DFT results

trigonal MoTi$_{4}$ZrN$_{6}$ [P3m1, No. 156] by PET-OMAD-S (machine-learned potential) → formation energy -1.66 eV/atom
TiAuIn2 [P4/mmm] by HSE06 → volume 19.1 Å³/atom
Hg4S3Te [P-4m2] by PET-OMat-S (machine-learned potential) (remark: without LO-TO splitting) → highest zone-center phonon 233 cm-1
Pd2AgZn [P4/mmm] by PBEsol → density of states within about 0.2 eV of the Fermi level 0.243 states/eV per atom, Drude plasma energy (mean over directions) 6.502 eV, Drude plasma energy (in the basal plane) 6.421 eV, Drude plasma energy (along c) 6.661 eV, resistivity times mean free path, ρλ (mean over directions) 11.68 10⁻¹⁶ Ω m², resistivity times mean free path, ρλ (in the basal plane) 12.18 10⁻¹⁶ Ω m²
tetragonal Rb$_{2}$Ca$_{2}$SbBi [P4mm, No. 99] by HISS+SOC → bulk modulus 18 GPa
monoclinic BiScS$_{2}$ [C2/c, No. 15], [010] axis strained by -2.4%, remaining dimensions unchanged by r2SCAN → lowest optical phonon at the zone centre (negative if imaginary) 27.05 cm⁻¹
orthorhombic Ge$_{2}$SiC [Pmm2, No. 25], (001) biaxial strain, ε$_{∥}$ = +3%, ε$_{⊥}$ = 0 by r2SCAN (remark: doubtful: the k-mesh, or the interpolation on it, may be too coarse) → mean distance to the nearest neighbour 2.108 Å, shortest distance from Si to its first shell of neighbours 1.933 Å, longest distance from Si to its first shell of neighbours 1.933 Å
monoclinic Hf$_{2}$ZrCaO$_{7}$ [C2, No. 5], (001) biaxial strain, ε = -1% by HSE06 (remark: without LO-TO splitting) → highest zone-center phonon 864 cm-1
cubic RhMo$_{3}$ [Fm-3m, No. 225] by BEEF-vdW (remark: without LO-TO splitting) → highest zone-center phonon 173 cm-1
cubic AlRhZrBa [F-43m, No. 216] by vdW-DF-cx → volume 20.4 Å³/atom
rhombohedral Sn$_{2}$Cd$_{2}$MgSe$_{5}$ [R3m, No. 160] by rMS-RPBEl → density of states within about 0.2 eV of the Fermi level 0.029 states/eV per atom
monoclinic AlLaPAs [Cm, No. 8] by MVS → calculated smallest direct gap 0.637 eV
tetragonal Al$_{4}$Ba$_{2}$Si$_{3}$As [P-4m2, No. 115] by r2SCAN → volume 22.4 Å³/atom
cubic GaIrRuMg [F-43m, No. 216] by PET-OMat-S (machine-learned potential) → shear modulus (Hill average) 75.28 GPa, Young's modulus (Hill average) 197.5 GPa, elastic constant C11 241.1 GPa, elastic constant C12 141.8 GPa, elastic constant C44 99.48 GPa, Poisson's ratio (Hill average) 0.312
trigonal MoNbS$_{3}$Se [P3m1, No. 156], +0.75% uniaxial deformation along [11-20] by HSE06+D3(BJ) → volume 17.9 Å³/atom
CaCu2Al [P63/mmc] by PET-OMat-S (machine-learned potential) → formation energy -0.26 eV/atom
Zn8S7Se [P3m1] by r2SCAN+rVV10 → formation energy -1.00 eV/atom
tetragonal GaNi$_{2}$Zn [P4/mmm, No. 123] by PBEsol → density of states within about 0.2 eV of the Fermi level 0.539 states/eV per atom, mean Fermi velocity 5.169 10⁵ m/s, shear modulus (Hill average) 39.17 GPa, Young's modulus (Hill average) 109.3 GPa, elastic constant C11 180.1 GPa, elastic constant C12 171.4 GPa
orthorhombic Zr$_{3}$NbC$_{2}$N$_{2}$ [Cmmm, No. 65] by PBEsol → resistivity at 300 K 18.6 μΩ cm
monoclinic Rb$_{2}$H$_{2}$S [C2/c, No. 15] by GW (G0W0 from r2SCAN) → calculated band gap 5.44 eV
orthorhombic SnMgPbSe$_{3}$ [Imm2, No. 44] by revTPSS (remark: doubtful) → hole mass (harmonic mean over directions) 0.191 m_e
trigonal BiSrKI$_{6}$ [P312, No. 149] by PBEsol (remark: doubtful) → hole mass (harmonic mean over directions) 2.171 m_e
chalcopyrite AlCuS$_{2}$, [001] axis strained by +3%, remaining dimensions unchanged by r2SCAN+D3(BJ) → static dielectric constant 8.0 [experimental value: unstrained AlCuS2 (I-42d): static permittivity = 7]
rhombohedral Au$_{3}$RbSi [R3m, No. 160] by r2SCAN → formation energy -0.28 eV/atom
Ge2HfO4 [P42/mbc] by r2SCAN → formation energy -2.22 eV/atom
orthorhombic Pd$_{2}$NiTi$_{3}$Ge$_{3}$ [Amm2, No. 38], +3% uniaxial deformation along [100] by r2SCAN → density of states within about 0.2 eV of the Fermi level 0.543 states/eV per atom, energy relative to the unstrained cell 6.117 meV/atom, uniaxial stress, positive in tension 4.443 GPa
rhombohedral ZnHf$_{2}$N [R-3m, No. 166] by r2SCAN → density of states within about 0.2 eV of the Fermi level 0.353 states/eV per atom, mean Fermi velocity 4.799 10⁵ m/s, shear modulus (Hill average) 93.99 GPa, Young's modulus (Hill average) 234.1 GPa, elastic constant C11 307.8 GPa, elastic constant C12 66.10 GPa
hexagonal Pt$_{5}$W [P-62m, No. 189] by r2SCAN → elastic constant C33 450.4 GPa, elastic constant C44 41.27 GPa, Poisson's ratio (Hill average) 0.386, longitudinal speed of sound in a polycrystal 4.313 km/s, transverse speed of sound in a polycrystal 1.857 km/s, elastic Debye temperature 251.9 K
monoclinic SnLi$_{2}$K$_{2}$Se$_{4}$ [C2/m, No. 12] by SOGGA (remark: without LO-TO splitting) → highest zone-center phonon 432 cm-1
open-framework Si (Si24) [Cmcm] by PET-OMAD-S (machine-learned potential) → shear modulus (Hill average) 43.30 GPa, Young's modulus (Hill average) 109.6 GPa, Poisson's ratio (Hill average) 0.266, Vickers hardness (empirical estimate) 6.538 GPa, longitudinal speed of sound in a polycrystal 7.919 km/s, transverse speed of sound in a polycrystal 4.474 km/s [experimental value: Si (Fd-3m): shear modulus = 64.1 GPa, Young's modulus = 160 GPa (roughly), microindentation hardness = 1150 kgf/mm², longitudinal speed of sound = 9.2 km/s, transverse speed of sound = 5.84 km/s (approximate, anisotropic); Si (diamond cubic, Fd-3m): Poisson's ratio = 0.28 (300 K, (100) orientation)]
orthorhombic Ba$_{2}$GeO$_{4}$ [Fddd, No. 70] by r2SCAN → static dielectric constant 10.4
monoclinic Nb$_{7}$TaHf [Cm, No. 8] by r2SCAN → density 10.10 g/cm³, mean distance to the nearest neighbour 2.822 Å, lattice constant a 13.73 Å, lattice constant b 4.713 Å, lattice constant c 5.519 Å, β of the conventional cell 111.7 °